{"formula": "SeS2", "sg": "C2", "case": "+2% biaxial strain in the (010) plane, other dimensions held", "xc": "PBE0", "computed lowest direct bandgap [eV]": 2.864}
{"formula": "MgZn3S3Te", "sg": "P3m1", "case": "+3% uniaxial strain along [11-20], other dimensions held", "xc": "GGA-PBEsol", "lowest ω_opt(Γ) (< 0 if imaginary) [cm⁻¹]": 42.89}
{"formula": "Ba2TiSnO6", "sg": "Amm2", "case": "+0.8% uniaxial strain along [001]", "xc": "PBEsol+U", "atomic volume [Å3/atom]": 13.6}
{"formula": "chromium silicon telluride (CrSiTe₃)", "case": "2D form", "xc": "RPBE", "electron affinity [eV]": 4.35}
{"formula": "wurtzite indium arsenide", "sg": "P6₃mc, No. 186", "case": "(11-20) plane strained biaxially by +2.4%", "xc": "LDA", "atomic volume [Å3/atom]": 28.3, "observed": "unstrained InAs (F-43m): volume = 27.79 Å³/atom (diffraction)"}
{"formula": "NiSb", "sg": "F-43m", "xc": "WC", "remark": "doubtful: it includes the strain energy of another functional's geometry", "ΔE relative to P63/mmc [meV atom⁻¹]": 527.8}
{"formula": "Ga₄Cl₇", "sg": "R-3m, No. 166", "case": "at p = 6 GPa", "xc": "r²SCAN", "cell length a [angstrom]": 6.485, "unit-cell edge length c [angstrom]": 39.59, "density [g cm⁻³]": 3.641, "mean nearest-neighbor separation [angstrom]": 2.363, "distance from chlorine to the closest atom in its first coordination shell [angstrom]": 2.140, "longest Cl bond length in the first coordination shell [angstrom]": 2.319}
{"formula": "CsKGe₂Br₆", "sg": "Pm, No. 6", "case": "constrained to the CsRbGe₂Br₆ lattice", "xc": "LDA", "computed band gap [eV]": 2.94}
{"formula": "BaFe₂P₂", "sg": "I4/mmm, No. 139", "case": "(100) plane strained biaxially by -1%", "xc": "GGA-PBE", "DOS within ~0.2 eV of E_F [states/eV per atom]": 0.503}
{"formula": "cubic double perovskite BYNO", "case": "(111) plane strained biaxially by -2%", "xc": "GGA-PBEsol", "atomic volume [Å3/atom]": 14.5, "observed": "unstrained Ba2YNbO6 (Fm-3m): volume = 14.99 Å³/atom (diffraction)"}
{"formula": "Nb₅As₆", "sg": "P6₃/mcm, No. 193", "xc": "optB88-vdW", "remark": "doubtful: it includes the strain energy of another functional's geometry", "formation energy [eV/atom]": -0.33}
{"formula": "LiCa₂Mg", "sg": "Fm-3m, No. 225", "xc": "GGA-PBE", "cell length a [angstrom]": 7.952, "density [g cm⁻³]": 1.472, "mean nearest-neighbor separation [angstrom]": 3.443, "distance from lithium to the closest atom in its first coordination shell [angstrom]": 3.443, "longest Li bond length in the first coordination shell [angstrom]": 3.443}
{"formula": "Zr₃Mo₃GaSn", "sg": "R3, No. 146", "case": "+1.5% [1-100] uniaxial strain", "xc": "GGA-PBEsol", "unit-cell edge length c [angstrom]": 8.980, "density [g cm⁻³]": 8.637, "mean nearest-neighbor separation [angstrom]": 2.642, "distance from tin to the closest atom in its first coordination shell [angstrom]": 2.862, "longest Sn bond length in the first coordination shell [angstrom]": 3.015, "average transverse strain [%]": -0.520}
{"formula": "K4BePAs", "sg": "R3m", "xc": "GLLB-SC", "computed band gap [eV]": 3.21}
{"formula": "Ga₂NP", "sg": "P3m1, No. 156", "case": "(0001) plane strained biaxially by -1.5%", "xc": "r²SCAN", "DOS within ~0.2 eV of E_F [states/eV per atom]": 0.073}
{"formula": "Al₂PAs", "sg": "R-3m, No. 166", "case": "(0001) plane strained biaxially by +2%", "xc": "revPBE", "DOS within ~0.2 eV of E_F [states/eV per atom]": 0.391, "average band velocity magnitude at E_F [10⁵ m/s]": 6.548, "E_strain [meV atom⁻¹]": 6.846, "⟨σ_∥⟩ (tension positive) [GPa]": 2.666}
{"formula": "Mg₂Zn₂Si₄P₃N₅", "sg": "P1, No. 1", "case": "-2% [100] uniaxial strain", "xc": "PBE+D4", "computed band gap [eV]": 1.59}
{"formula": "VO2", "sg": "I4/mmm", "case": "spins alternating (001) planes", "xc": "GGA-PBEsol", "DOS within ~0.4 eV of E_F [states/eV per atom]": 0.689, "highest spin magnetic moment among all atomic sites [μB]": 0.130, "ΔE with respect to the FM-initialized state [meV per V atom]": 35.78}
{"formula": "LaMn₄Ga₈", "sg": "I4/mmm, No. 139", "xc": "PET-OMat-S (machine-learned potential)", "bulk modulus B [GPa]": 75}
{"formula": "tantalum arsenide (TaAs)", "sg": "I4₁md, No. 109", "case": "(001) plane strained biaxially by +0.5%", "xc": "MS2", "computed band gap [eV]": 0.00}
{"formula": "MgIn2HfO6", "sg": "P-3m1", "xc": "optB88-vdW", "remark": "doubtful", "hole eff. mass (directional harmonic avg.) [m_e]": 1.615}
{"formula": "cristobalite-type BPO4", "sg": "I-4", "case": "-0.5% uniaxial strain along [100]", "xc": "GGA-PBE", "E_strain [meV atom⁻¹]": 0.215, "uniaxial normal stress (compression negative) [GPa]": -0.607}
{"formula": "lanthanum gadolinium oxide (LaGdO₃)", "sg": "P3m1, No. 156", "case": "(0001) plane strained biaxially by -1%", "xc": "GGA-PBE", "highest spin magnetic moment among all atomic sites [μB]": 6.773, "E_strain [meV atom⁻¹]": 2.561, "⟨σ_∥⟩ (tension positive) [GPa]": -2.521}
{"formula": "SnZn₃Hf₄O₁₂", "sg": "Im-3, No. 204", "case": "+2.4% [110] uniaxial strain", "xc": "PET-OMat-S (machine-learned potential)", "atomic volume [Å3/atom]": 12.3}